{"compound": "Ta2VZrSi2", "space_group": "Amm2", "system": "external pressure of 6 GPa", "method": "r²SCAN", "atomic volume [Å^3/atom]": 16}
{"compound": "Sn2Au", "space_group": "I4/mmm", "method": "PET-MAD-S 1.6 (machine-learned potential)", "atomic volume [Å^3/atom]": 23, "measured": "Sn2Au (Pbca): volume = 23.72 Å³/atom (diffraction)"}
{"compound": "GeSnO4", "space_group": "Cmmm", "system": "under uniaxial strain of -3% in the [010] direction", "method": "SevenNet-l3i5 (machine-learned potential)", "atomic volume [Å^3/atom]": 11}
{"compound": "niobium", "method": "revPBE", "atomic volume [Å^3/atom]": 18, "measured": "volume = 18.07 Å³/atom (diffraction)"}
{"compound": "Ni2BaGeAs", "space_group": "C2/m", "system": "under uniaxial strain of -2% in the [010] direction", "method": "GGA-PBEsol", "atomic volume [Å^3/atom]": 19}
{"compound": "WSnS4", "space_group": "Imma", "system": "under biaxial strain of +1% in the (001) plane", "method": "PET-OMAD-S (machine-learned potential)", "atomic volume [Å^3/atom]": 22}
{"compound": "CoFe", "space_group": "Pm-3m", "method": "rSCAN", "atomic volume [Å^3/atom]": 11, "measured": "volume = 11.66 Å³/atom (diffraction)"}
{"compound": "AlCoNb2S2", "space_group": "Pm", "system": "under uniaxial strain of -1.5% in the [100] direction", "method": "PET-OMat-S (machine-learned potential)", "atomic volume [Å^3/atom]": 15}
{"compound": "In2NP", "space_group": "P-6m2", "method": "rev-vdW-DF2", "atomic volume [Å^3/atom]": 22}
{"compound": "NiPd2IrGe2", "space_group": "P-4m2", "system": "under uniaxial strain of +1.6% in the [001] direction", "method": "GGA-PBE", "atomic volume [Å^3/atom]": 15}
{"compound": "MgEuTl", "space_group": "Pnma", "method": "PBE+U", "atomic volume [Å^3/atom]": 30}
{"compound": "V4HfC3", "space_group": "P6_3/mmc", "system": "under uniaxial strain of +2% in the [0001] direction", "method": "PET-MAD-S 1.6 (machine-learned potential)", "atomic volume [Å^3/atom]": 11}